Calculated properties

Calculations on ordered Sc$_{0.5}$In$_{0.5}$N (R3m) (under an applied pressure of 5 GPa) with r2SCAN+rVV10 yield a reciprocal of the direction-averaged inverse hole effective mass of 0.934 mₑ.
Calculations on β-brass (CuZn) (+2% (111) biaxial strain) with GGA-PBEsol yield a bulk resistivity × MFP, basal plane of 7.146 10⁻¹⁶ Ω m², a ρ × λ parallel to the c axis of 7.044 10⁻¹⁶ Ω m², a strain energy per atom of 7.856 meV per atom and an average of the two in-plane principal stresses (tension taken as positive) of 5.302 GPa.
Experimentally, unstrained Mg2Si (Fm-3m) has a Debye temperature of 570 K (from elastic constants, resonant ultrasound). With GGA-PBEsol, we obtain for Mg$_{2}$Si (Fm-3m) (uniaxial [111] strain of -0.8%) a transverse acoustic velocity v$_{T}$ in polycrystalline form of 4.707 km/s and a Debye temperature from elastic wave velocities of 560.4 K.
With PET-OMAD-S+D3(BJ) (machine-learned potential), we obtain for Ga$_{2}$AlNAs$_{2}$ (I-4m2) (+2% equibiaxial strain in (001), other strain components zero) a strain energy per atom of 8.979 meV per atom and an average of the two in-plane principal stresses (tension taken as positive) of 3.909 GPa.
Calculations on AlBN$_{2}$ (R3m) with HSE03 yield a calculated E$_{g}$ of 4.15 eV.
With GFN1-xTB (tight binding), we obtain for ordered In$_{0.5}$Al$_{0.5}$P (P3m1) (+1.6% (0001) biaxial strain) a cell volume per atom of 24.4 Å³/atom.
Experimentally, unstrained ZrN (NaCl type, Fm-3m) has a band gap of 0 eV (a metal, no gap). With GGA-PBE, we obtain for rock-salt ZrN (Fm-3m) (-2.25% biaxial strain in the (001) plane) a calculated E$_{g}$ of 0.00 eV.
Experimentally, unstrained Ni3Sn2S2 (R-3m) has a resistivity of 40 μΩ cm (polycrystal, 98% dense, 300 K, Linseis LSR3-800). Calculations on shandite-type Ni3Sn2S2 (R-3m) (-2.4% uniaxial strain along [0001]) with GGA-PBEsol yield a basal-plane ρ$_{e}$-ph at 300 K of 32.96 uOhm cm, a phonon-induced electrical resistivity in the c direction at 300 K of 68.93 uOhm cm, an e-ph coupling constant of 0.377 and an electronic MFP λ$_{e}$ (T = 300 K) of 6.277 nm.
Calculations on TiN with GGA-PBE yield an electronic density of states near the Fermi level (within about 0.4 eV) of 0.430 states/eV per atom.
Calculations on half-Heusler ScNiBi (F-43m) with HSE06 yield a calculated E$_{g}$ of 0.29 eV.
Experiment gives unstrained LuH2 (Fm-3m) a highest zone-centre phonon of 1200 cm⁻¹ (powder, Raman spectroscopy). With r²SCAN, we obtain for cubic LuH$_{2}$ (+1.5% (001) biaxial strain) (remark: without LO-TO splitting) a highest phonon wavenumber at q = 0 (without LO–TO splitting) of 1208 1/cm.
With r²SCAN, we obtain for Ta$_{2}$Si (I4/mcm) (under an applied pressure of 4 GPa) an electronic density of states near the Fermi level (within about 0.2 eV) of 0.497 states/eV per atom, a direction-averaged Drude plasma frequency of 3.571 eV, an intraband plasma energy for polarisation parallel to the basal plane of 3.262 eV, a ħω_p,c of 4.120 eV, an orientation-averaged ρλ product of 17.68 10⁻¹⁶ Ω m² and a bulk resistivity × MFP, basal plane of 19.17 10⁻¹⁶ Ω m².
With mBJ, we obtain for BeZnSeTe (P3m1) a calculated direct band gap of 2.561 eV.
Measurements on unstrained ZnTe (F-43m) find a shear modulus of 23.4 GPa, a Young's modulus of 61.1 GPa, a Poisson's ratio of 0.3 (isotropic average of measured elastic constants) and a longitudinal speed of sound of 3.8 km/s (298 K). With GGA-PBEsol, we obtain for ZnTe (-0.8% (001) biaxial strain) a Voigt–Reuss–Hill shear modulus of 24.19 GPa, an E$_{Hill}$ of 63.09 GPa, a strain energy per atom of 1.129 meV per atom, a Poisson's ratio (Hill) of 0.304 and a speed of sound (longitudinal, polycrystalline) of 3.854 km/s.
Calculations on HfZn$_{2}$ (Fd-3m) (with the lattice vectors of HfW$_{2}$) with GGA-PBEsol (remark: doubtful) yield an electrical resistivity at 300 K of 86.2 uOhm cm.
Calculations on AgCu$_{2}$Sn (P-6m2) with GGA-PBEsol yield a wavenumber of the lowest-lying optical phonon at the Brillouin zone centre (negative if imaginary) of 85.60 1/cm.
In experiments on unstrained NbC (Fm-3m), the density is 7.78 g/cm³ (theoretical density). Calculations on rock-salt NbC (+2% (001) biaxial strain) with GGA-PBEsol yield a mass per unit volume of 7.651 g/cm^3, a ⟨d$_{NN}$⟩ of 2.211 Å, a distance from niobium to the closest atom in its first coordination shell of 2.211 Å, a longest Nb–neighbour distance in the first coordination sphere of 2.269 Å and an out-of-plane strain normal to (001) of -0.635 %.
With WC, we obtain for VSi$_{3}$ (I4/mmm) (remark: doubtful) an average Fermi velocity of 3.244 10⁵ m/s.
Measurements on CdTe (F-43m) at ambient pressure find a volume of 34.01 Å³/atom (diffraction). Calculations on wurtzite CdTe (P63mc) (at 4.5 GPa) with r²SCAN yield a cell volume per atom of 32.2 Å³/atom.
Calculations on alpha-Tl (under an applied pressure of 0.5 GPa) with LDA (VWN) yield an electronic density of states near the Fermi level (within about 0.2 eV) of 0.424 states/eV per atom and an average Fermi velocity of 11.06 10⁵ m/s.
Calculations on δ-TiH$_{2}$ (+2% (001) biaxial strain) with GGA-PBEsol (remark: doubtful) yield an average Fermi velocity of 2.195 10⁵ m/s.
Calculations on GaBP$_{2}$ (P-4m2) (-0.5% (001) biaxial strain) with B3PW91 yield a calculated E$_{g}$ of 1.45 eV.
Calculations on WTaC2 (Pmm2) with GGA-PBEsol yield an e-ph coupling constant of 0.661 and an electronic MFP λ$_{e}$ (T = 300 K) of 3.551 nm.
With GGA-PBEsol, we obtain for NbRhCoAl (P4mm) an electronic density of states near the Fermi level (within about 0.2 eV) of 0.653 states/eV per atom, an average Fermi velocity of 4.270 10⁵ m/s, a Voigt–Reuss–Hill shear modulus of 103.7 GPa, an E$_{Hill}$ of 268.8 GPa, an elastic stiffness constant C$_{11}$ of 354.9 GPa and an elastic stiffness constant C$_{12}$ of 131.4 GPa.
Experiment gives CsO3Br (R3m) a formation enthalpy of -374 kJ/mol (298 K). With GGA-PBEsol, we obtain for CsO$_{3}$Br (R3m) an enthalpy of formation of -0.79 eV per atom.
Calculations on ordered Sr$_{0.5}$Ca$_{0.5}$Mg$_{2}$Sb$_{2}$ (C2/m) with WC (remark: doubtful) yield a m$_{e}$* of 0.30 mₑ.
With WC, we obtain for Mg2Pb (Fm-3m) an electronic density of states near the Fermi level (within about 0.2 eV) of 0.092 states/eV per atom.
Calculations on TiSiC$_{2}$ (R3m) (+1% (0001) biaxial strain) with GGA-PBEsol yield an out-of-plane strain normal to (0001) of -0.552 %.
Experiment gives OsS2 (Pa-3) a volume of 14.79 Å³/atom (diffraction). Calculations on OsS$_{2}$ (P4$_{2}$/mnm) with GGA-PBEsol yield a cell volume per atom of 17.1 Å³/atom.
Calculations on CaNiF3 (Pm-3m) with GGA-PBEsol yield a wavenumber of the lowest-lying optical phonon at the Brillouin zone centre (negative if imaginary) of -175.2 1/cm.
Calculations on KSnP (P6$_{3}$mc) with rSCAN yield a m$_{e}$* of 0.34 mₑ.
Calculations on Rh (Fm-3m) with GGA-PBE yield an electronic density of states near the Fermi level (within about 0.4 eV) of 1.467 states/eV per atom.